DFT results

LiAgPb2Te2F2 (P-4m2)
functional: r²SCAN
electron band mass: 0.26 m₀

trigonal AcLi2NaP2 (P-3m1), -1.6% strain applied along the [0001] axis
functional: r²SCAN
absorption edge at α = 10 μm⁻¹: 1.860 eV
reflectance at 589 nm: 31.84 %
refractive index at 589 nm: 3.427
absorption index k at 589 nm: 0.718
refractive index at 193 nm: 1.451
absorption index k at 193 nm: 2.476

monoclinic ordered GaSe0.5S0.5 (Cm)
functional: rev-vdW-DF2
remark: doubtful: it relaxed to a cell whose proportions differ from the given one's by over 8%
mean atomic volume: 23.1 Å3/atom

monoclinic AsSSc4SeTe (P2/m)
functional: PET-OMAD-S (machine-learned potential)
frequency of the lowest Γ-point optical mode (negative values denote imaginary frequencies): 84.21 1/cm

tetragonal AlNi4Zr5 (P4/m), +0.8% strain applied along the [110] axis
functional: MACE-MPA-0 (machine-learned potential)
mean atomic volume: 17.2 Å3/atom

hexagonal AlPdSr (P-62m)
functional: PBEsol
remark: without LO-TO splitting
top zone-centre optical mode: 286 1/cm

tetragonal CoSc3Zn2 (P4/mmm)
functional: PBEsol
total magnetic moment per atom: 0.06 μ_B/atom

orthorhombic Ag3NbSe2Te2 (Fmm2), keeping the K3NbSe2Te2 lattice
functional: PBEsol+D3(BJ)
electron band mass: 0.75 m₀

monoclinic C3Cr2Y2 (C2/m), (001)-plane biaxial strain: +1%
functional: HSE06
calculated band gap: 0.00 eV

rhombohedral C7Si4Ti3 (R3m), at p = 3 GPa
functional: PBEsol
absorption edge at α = 10 μm⁻¹: 1.244 eV
reflectance at 589 nm: 36.87 %
refractive index at 589 nm: 3.874
absorption index k at 589 nm: 0.890
refractive index at 193 nm: 2.464
absorption index k at 193 nm: 1.956

cubic CrSe4Zn3 (P-43m), ferromagnetic (110) planes stacked antiferromagnetically
functional: PBEsol
mean atomic volume: 22.4 Å3/atom

MgHg5Se2Te4 (P3m1)
functional: PBEsol
frequency of the lowest Γ-point optical mode (negative values denote imaginary frequencies): 14.28 1/cm

rhombohedral CoRu6 (R-3m), at p = 1.5 GPa
functional: PET-OMat-S (machine-learned potential)
mean atomic volume: 14.1 Å3/atom

monoclinic C26H12Br4GaS14 (P21/m)
functional: HSE06+D3(BJ)
mean atomic volume: 15.6 Å3/atom
observed: volume 16.26 Å³/atom (298 K, diffraction)

K2PdCd2Cl8 (C2/m)
functional: r²SCAN
remark: without LO-TO splitting
top zone-centre optical mode: 338 1/cm

monoclinic Ag3CuZn (Cm), keeping the ZnAuAg3 lattice
functional: HSEsol
electronic DOS in a window of about ±0.4 eV centered on the Fermi energy: 0.237 states/eV per atom

orthorhombic Ru6Si5Ti (Cmmm), +0.5% strain applied along the [010] axis
functional: r²SCAN
maximum first-shell bond length around ruthenium: 3.030 Å
average strain perpendicular to the loading direction: -0.154 %

trigonal CoCuIrRh (P3m1)
functional: SevenNet-l3i5 (machine-learned potential)
c44: 34.60 GPa
Poisson's ratio (Voigt–Reuss–Hill average): 0.372
longitudinal sound velocity v_l (polycrystalline): 4.520 km/s
transverse wave speed c_T in a polycrystalline solid: 2.039 km/s
θ_D from the mean sound velocity: 290.4 K

tetragonal carbon dioxide (P42/mnm), at p = 0.5 GPa
functional: rVV10
calculated band gap: 6.24 eV

CaAg2 (P6/mmm)
functional: PBEsol
c13: 33.62 GPa
c33: 42.67 GPa
c44: 20.12 GPa
Poisson's ratio (Voigt–Reuss–Hill average): 0.335
longitudinal sound velocity v_l (polycrystalline): 3.457 km/s
transverse wave speed c_T in a polycrystalline solid: 1.722 km/s

Ca2SnSiP4 (I-4)
functional: r²SCAN
mean atomic volume: 24.1 Å3/atom

orthorhombic Cu4TaV3 (Pmm2)
functional: MS0
mean atomic volume: 12.9 Å3/atom

orthorhombic Ca2IrPdZn (Imm2)
functional: vdW-DF2
electronic DOS in a window of about ±0.2 eV centered on the Fermi energy: 0.351 states/eV per atom

tetragonal Br6Cs2HgPd (I4/mmm)
functional: LDA
calculated E_g^dir: 1.302 eV